First-principles data

formula  symmetry  case  experimental value  theory  remark  theoretical smallest direct gap [eV]
arsenopyrite (iron sulfarsenide)  -  external pressure of 4.5 GPa  FeAsS (P21/c) at ambient pressure: band gap 0.78 eV  r2SCAN  -  1.036
cubic ordered Cd0.75Zn0.25S  P-43m  external pressure of 6 GPa  -  HSE06  -  2.395
MgPt3O6  Cmmm  -  -  LDA  -  0.335
triclinic SnO2 (stannic oxide)  P1  -  SnO2 (tetragonal, P42/mnm): band gap 3.6 eV  HSE06  -  4.089
Cu3NbSe3Te  R3m  -  -  vdW-DF-C09  -  1.556
δ-GaSe  P63mc  -  GaSe (P63mc): band gap 3.5 eV (film, 1 layer, 77 K, scanning tunnelling spectroscopy)  HSE06+D3(BJ)  -  1.871
Sr6Bi3IBr2  C2/m  -  -  DD-RSH-CAM  -  1.615
t-zirconium dioxide  -  (100) biaxial strain, ε = -1%  ZrO2 (tetragonal, P42/nmc): smallest direct gap 5.87 eV (film, nanostructure, 5 nm layers in Al2O3 nanolaminate, Al2O3 absorption subtracted, optical transmission and reflection)  r2SCAN  -  4.644
PbSnSSe  R3m  at 1 GPa  -  r2SCAN+SOC  doubtful: the gap is so narrow that the bands may be crossed or inverted  0.045
Mg5S2Te3  I-4m2  -  -  HSE06  -  3.123
zinc blende magnesium sulphide  -  -  -  HSE06  -  4.524
AgCuAl2Te4  I-4  +3% biaxial strain in the (100) plane  -  HSE06  -  1.838
BaHfN2  P4/nmm  -  smallest direct gap 2.18 eV (298 K, diffuse reflectance)  HSE06  doubtful: the pseudopotential, basis or grid may have caused an error  2.025
tetragonal ordered InP0.6Sb0.4  I-4m2  -  -  M06  -  0.627
tetragonal CuAlSnSe4  I-4  (001) biaxial strain, ε = +1%  -  LDA  -  0.427
cubic CaIn2O4 (calcium indate)  Fd-3m  at the lattice parameters of CaY2O4  unstrained CaIn2O4 (Pnma): band gap 3.2 eV (powder, approximate, RuO2-loaded photocatalyst)  MS0  -  1.963